First-principles data

rhombohedral ScHfC₂ [#166]; SevenNet-0 (machine-learned potential); volume per atom 12.8 Å3/atom
rhombohedral AgNbO₃ [#148]; SevenNet-l3i5 (machine-learned potential); ΔH_f -1.77 eV per atom
orthorhombic ZrGe₂O₆ [#21], lattice fixed to that of TiGe₂O₆; DFT (r2SCAN) (remark: doubtful); reciprocal of the direction-averaged inverse hole effective mass 2.650 m0
orthorhombic CrSBr [#59], ε_[001] = -0.8%, uniaxial; rev-vdW-DF2; volume per atom 21.9 Å3/atom
trigonal In₂GaNAs₂ [#156]; DFT (PBE); DOS near E_F (about ±0.2 eV) 0.113 states/eV per atom
hexagonal Hf₂N₂S [#194]; DFT (PBEsol) (remark: without LO-TO splitting); ω_max(Γ) 634 cm-1
tetragonal ordered Hf₀.₅Ti₀.₅O₂ [#109]; SevenNet-0 (machine-learned potential); volume per atom 11.7 Å3/atom
trigonal CdGeNAs [#156], at 2 GPa; DFT (PBE); change in cell volume -2.689 %
TlGaS2 [P3m1]; r2SCAN+D3(BJ) (remark: doubtful); lattice constant c 15.85 angstrom
monoclinic LaTa₃O₉ [#12]; HSE06@PBE; theoretical E_g (direct) 4.353 eV
trigonal GeTiCSn [#156]; PET-OMat-S (machine-learned potential); elastic stiffness constant C44 25.65 GPa
B2 CoGa, ε_[110] = -3.6%, uniaxial; AM05; DOS near E_F (about ±0.2 eV) 0.526 states/eV per atom; ⟨v_F⟩ 3.390 10⁵ m/s; energy relative to the unstrained structure 5.890 meV per atom; uniaxial tensile stress (negative in compression) -5.070 GPa
orthorhombic Sr₂OCl₂ [#65], lattice fixed to that of Ba₂OCl₂; DFT (PBEsol) (remark: doubtful); reciprocal of the direction-averaged inverse hole effective mass 2.318 m0
SnSbF [P-6m2]; WC; ΔH_f -0.80 eV per atom
hexagonal close-packed Pd, -2% equibiaxial strain in (101̄0); DFT (PBE); DOS near E_F (about ±0.2 eV) 2.393 states/eV per atom; energy relative to the unstrained structure 6.908 meV per atom; average in-plane stress (tensile positive) -3.571 GPa
hexagonal TaWCo₆ [#187], ε_biax = -3.6% in the (112̄0) plane, all other strains zero; DFT (PBEsol); DOS near E_F (about ±0.2 eV) 0.845 states/eV per atom; energy relative to the unstrained structure 75.72 meV per atom
orthorhombic Fe₂CoNi₅ [#47]; MEAM (force field); compression modulus 191 GPa
tetragonal AlNbO₄ [#115]; SevenNet-0+D3(BJ) (machine-learned potential); ΔH_f -2.60 eV per atom
MgSnO2 [P4mm], at 4 GPa; DFT (LDA); volume per atom 14.7 Å3/atom
AgBiV2O7 [C2]; PET-OMAD-S (machine-learned potential) (remark: without LO-TO splitting); ω_max(Γ) 880 cm-1
hexagonal Ta₅Si₃; r2SCAN+rVV10; theoretical E_g 0.00 eV; vs lab value: band gap = 0 eV (hexagonal, metallic, no gap)
cubic BaTiO3 [Pm-3m], +2.4% biaxial strain in the (001) plane; PET-OMat-S (machine-learned potential); energy relative to the unstrained structure 13.16 meV per atom; average in-plane stress (tensile positive) 6.394 GPa
hexagonal WC [P-6m2]; DFT (r2SCAN); volume per atom 10.4 Å3/atom; vs lab value: volume = 10.38 Å³/atom (300 K, diffraction)
TaTe₂, sheet, biaxially strained in plane by +3%; CHGNet 0.3.0 (machine-learned potential); energy relative to the unstrained structure 3.518 meV per atom; mean in-plane stress (σ_xx + σ_yy)/2 (negative in compression) 0.397 N/m